Crystal; Symmetry; Case; Theory; Remark; Result; lab value
ordered CuIn₀.₅Al₀.₅O₂; R-3m; -; PBE; -; "calculated max. energy gap near EF 0.601 eV; calculated energy gap between occupied and unoccupied states 0.601 eV"; -
zinc blende Si₀.₅Ge₀.₅; -; -; LDA; -; "calculated max. energy gap near EF 0.511 eV; calculated energy gap between occupied and unoccupied states 0.511 eV"; Si0.5Ge0.5 (alloy, amorphous): optical gap 1.43 eV (film, hydrogenated a-Si,Ge:H, about 50 at.% Ge, magnetron sputtered, Tauc plot)
K₂ZrO₃ (potassium metazirconate); Pnma; -; r2SCAN; -; "calculated max. energy gap near EF 4.371 eV; calculated energy gap between occupied and unoccupied states 4.371 eV"; -
NaBiTe2; R3m; -; PBEsol; -; "calculated max. energy gap near EF 0.854 eV; calculated energy gap between occupied and unoccupied states 0.854 eV"; -
Ga5PAs4; Cm; neutral As vacancy (site 1 of 4), 30-atom cell; PBEsol; -; "calculated max. energy gap near EF 0.310 eV; calculated energy gap between occupied and unoccupied states 0.000 eV"; GaP0.2As0.8 (alloy, F-43m): band gap 1.67 eV (polycrystal, 1e+17 carriers per cm³, 300 K, direct, electroreflectance)
BaSi₆N₈O; Cm; vanadium replacing silicon (next to 3 N and 1 O), 1-in-12 replacement; r2SCAN+rVV10; -; "calculated max. energy gap near EF 1.266 eV; calculated energy gap between occupied and unoccupied states 0.996 eV"; -
GeSi2N4; P21/m; -; HSE06@PBE; -; "calculated max. energy gap near EF 5.266 eV; calculated energy gap between occupied and unoccupied states 5.266 eV"; -
K₂TaSbO₆; P4/mmm; nitrogen replacing oxygen (N_O) (next to 1 Sb and 1 Ta), with 16.7% nitrogen; HSE06; -; "calculated max. energy gap near EF 0.625 eV; net μ_spin per cell 1 μ_B; maximum spin magnetic moment on a single atom 0.606 μ_B"; -
Zr₂Fe₂AsI; R3m; lead replacing arsenic (Pb_As), 1-in-4 replacement; LDA; -; "calculated max. energy gap near EF 0.380 eV; calculated energy gap between occupied and unoccupied states 0.000 eV"; -
NaCuSe; P4/nmm; neutral xenon interstitial (Xeᵢ), 24-atom host supercell; HSE06; -; "calculated max. energy gap near EF 0.767 eV; calculated energy gap between occupied and unoccupied states 0.767 eV"; -
ordered Zn₀.₂₅Cd₀.₇₅S; Cm; -; r2SCAN; -; "calculated max. energy gap near EF 1.732 eV; calculated energy gap between occupied and unoccupied states 1.732 eV"; -
Li₂HfMoO₆; R3; tungsten replacing molybdenum (W_Mo), 1-in-4 replacement; HSE06@PBE; -; "calculated max. energy gap near EF 4.391 eV; calculated energy gap between occupied and unoccupied states 4.391 eV"; -
Mg2Cd4ZnHgTe8; Imm2; neutral Cd vacancy, 32-atom cell; PBE; doubtful: the moment doesn't fit the electron count, so bands are partly filled on this k-mesh; "calculated max. energy gap near EF 0.641 eV; calculated energy gap between occupied and unoccupied states 0.000 eV"; -
ordered Mg₀.₂₅Cd₀.₂₅Zn₀.₅S; R3m; aluminum replacing zinc (Al_Zn) (site 2 of 2), 1-in-8 replacement; PBE+D3(BJ); -; "calculated max. energy gap near EF 1.588 eV; calculated energy gap between occupied and unoccupied states 0.000 eV"; -
ordered Hf₀.₂₅Zr₀.₇₅O₂; I-42m; -; HSEsol; -; "calculated max. energy gap near EF 5.802 eV; calculated energy gap between occupied and unoccupied states 5.802 eV"; -
Al₂CS; R3m; nitrogen replacing carbon (N_C), 1-in-16 replacement; r2SCAN; -; "calculated max. energy gap near EF 1.253 eV; calculated energy gap between occupied and unoccupied states 0.000 eV"; -
TlCl (thallium monochloride); Cmcm; -; HSE06@PBE; -; "calculated max. energy gap near EF 3.120 eV; calculated energy gap between occupied and unoccupied states 3.120 eV"; TlCl (Pm-3m): band gap 3.22 eV (indirect)
B1 common salt; -; -; HSE06@PBE; -; "calculated max. energy gap near EF 6.506 eV; calculated energy gap between occupied and unoccupied states 6.506 eV"; band gap 8.8 eV (single crystal, approximate, from Wannier-Mott exciton series limit)
3C-carborundum; -; arsenic replacing carbon (As_C), 1-in-27 replacement; PBEsol; -; "calculated max. energy gap near EF 1.002 eV; calculated energy gap between occupied and unoccupied states 0.000 eV"; undoped SiC (3C, F-43m): band gap 2.2 eV (bulk)
ordered Ge₀.₂₅Si₀.₇₅O₂; Cmmm; neutral germanium on the silicon site (Ge_Si) (site 1 of 2), 48-atom host supercell; r2SCAN; -; "calculated max. energy gap near EF 4.831 eV; calculated energy gap between occupied and unoccupied states 4.831 eV"; -
ordered Hg₀.₅Zn₀.₅Se; R3m; gallium replacing mercury (Ga_Hg), 25% Ga doping, in-plane biaxial strain of -1%, (0001) orientation (pseudocubic {111}); rSCAN; -; "calculated max. energy gap near EF 0.325 eV; calculated energy gap between occupied and unoccupied states 0.000 eV"; -
HgZn₅S₃Se₃; P3m1; -; PBE; -; "calculated max. energy gap near EF 0.888 eV; calculated energy gap between occupied and unoccupied states 0.888 eV"; -
Sb₂O₅ (antimonic oxide); C2/c; -; PBE+D3(BJ); -; "calculated max. energy gap near EF 0.821 eV; calculated energy gap between occupied and unoccupied states 0.821 eV"; Sb2O5 (phase not stated): band gap 3.0 eV (anodic passive film on the metal)
delafossite AgInO2; R-3m; Sn substituting for In, 1 in 7; r2SCAN+rVV10; -; "calculated max. energy gap near EF 0.516 eV; calculated energy gap between occupied and unoccupied states 0.000 eV"; undoped AgInO2 (3-layer polytype, R-3m): band gap 2.05 eV (powder, diffuse reflectance)